Computed values

Crystal  Symmetry  Case  experiment  Functional  Remark  Volume [Å³ per atom]
MgRuNiAl  F4̄3m  -  -  DFT (r2SCAN)  -  13.2
IrZnCuGa  F-43m  -  -  hybrid DFT (HSE06)  -  13.6
Pb₂F₂ClBr  P4mm  -  -  DFT (r2SCAN)  -  21.5
NaNbO₂  R3m  -  NaNbO2 (P63/mmc): volume = 11.01 Å³/atom (diffraction)  MACE-MPA-0 (machine-learned potential)  -  11.5
Pt4Ag  I4/m  -  -  MACE-MPA-0 (machine-learned potential)  -  15.9
LaHf₂NbO₈  I4̄  -  -  MACE-MPA-0 (machine-learned potential)  -  12.6
HfSnO₄  Cmmm  +1% equibiaxial strain in (001)  -  SevenNet-0 (machine-learned potential)  -  12.8
Z phase (TaCrN)  -  +0.75% equibiaxial strain in (001)  -  r2SCAN+rVV10  -  11.1
Ag₂InGaTe₄  I4̄  at 4 GPa  -  PET-OMat-S (machine-learned potential)  -  30.6
MgCdZn₂Te₄  R3m  -  -  MACE-MPA-0 (machine-learned potential)  -  32.7
NbPd₂  Immm  -  -  hybrid DFT (HSE06)  -  15.4
D022 VPd₃  I4/mmm  +1% equibiaxial strain in (001)  unstrained VPd3 (I4/mmm): volume = 14.34 Å³/atom (diffraction)  DFT (r2SCAN)  -  14.6
cyclohexasulfur (S)  -  at 0.5 GPa  S (R-3) at ambient pressure: volume = 24.10 Å³/atom (diffraction)  r2SCAN+D3(BJ)  -  22.4
Cs₂CaS₂  Ibam  -  -  optB88-vdW  -  37.8
CdHg₅S₂Se₄  P1  -  -  DFT (r2SCAN)  -  28.2
NbAs₂  P6₄22  -  NbAs2 (C2/m): volume = 18.01 Å³/atom (295 K, diffraction)  PET-OMat-S (machine-learned potential)  -  17.1
Sr₂RuAlO₆  Fm3̄m  +0.5% equibiaxial strain in (001)  -  MACE-MPA-0 (machine-learned potential)  not the ground state  11.9
Zr₂RuZn  P4/mmm  -  -  DFT-PBEsol  -  17.4
MgGa₂  P6/mmm  -  MgGa2 (P63/mmc): volume = 19.01 Å³/atom (diffraction)  DFT-PBEsol  -  18.1
FeAu₂Cu  P4/mmm  -  -  r2SCAN+rVV10  -  14.6
V₃Zn₆Al₂Ga  C2/m  -  -  r2SCAN+SOC  -  13.7
Ba₂Mg₂Te₃Se  Pm  -  -  DFT (r2SCAN)  -  32.5
K2BrClF2  I4mm  -  -  DFT (LDA)  -  20.2
HRhS₂  Pmn2₁  -  -  BEEF-vdW  -  17.4